First-principles data

TaMoN2 (P-3m1)
functional: mBEEF
density of states within about 0.2 eV of the Fermi energy: 0.384 states/eV per atom
mean Fermi velocity ⟨v_F⟩: 6.332 10⁵ m/s

Au5Al (P-62m), neutral Al-site vacancy (V(Al)), 36-atom cell, Au-rich
functional: PBEsol
formation enthalpy: 0.64 eV

ScIn4AlN6 (C2)
functional: HSE06
theoretical largest gap near E_F: 2.073 eV
theoretical HOMO-LUMO gap: 2.073 eV

(100)-oriented RbK2I3 surface (Immm), 10.0 Å film
functional: HSE06
theoretical smallest direct gap: 4.388 eV

Ge6Si5C (Pm), As atom occupying a Ge lattice site (As(Ge)) (site 2 of 6), 1 in 12
functional: PBEsol
substitution energy E_sub: 0.06 eV

inverse Heusler Fe2CoGe, Mo atom occupying a Ge lattice site (Mo(Ge)), 1 in 8
functional: r2SCAN
lattice parameter along the a axis: 5.712 Å
average bond length at the dopant site (8 nearest neighbors): 2.478 Å
relative change in mean atomic volume: 1.196 %

(10-11)-oriented Pt2PdGe4 surface (R-3m), 10.2 Å film
functional: HSE06
theoretical E_g: 0.00 eV

triclinic BiTaO4
functional: SOGGA11
theoretical largest gap near E_F: 3.233 eV
theoretical HOMO-LUMO gap: 3.233 eV
experiment: band gap 3.06 eV (powder, UV-vis diffuse reflectance)

(110)-oriented Ti4Ga5Sn surface (P4/m), 9.0 Å film
functional: r2SCAN
density of states within about 0.2 eV of the Fermi energy: 0.751 states/eV per atom

Al2PBi (I-42d)
functional: PBEsol
direction-averaged hole mass m_h (harmonic mean): 0.202 mₑ
Hill shear modulus: 32.64 GPa
Young's modulus (Voigt–Reuss–Hill average): 83.31 GPa
second-order elastic constant C11: 92.14 GPa
second-order elastic constant C12: 45.76 GPa
second-order elastic constant C13: 48.41 GPa

La3Se4 (I-43d), Zr substituting for La, 1 in 12
functional: LDA
density of states within about 0.4 eV of the Fermi energy: 0.486 states/eV per atom

Cd3Zn2S3Te2 (I-4m2), (100) surface, 4.2 Å film
functional: HSE06
E_vac − E_CBM: 3.28 eV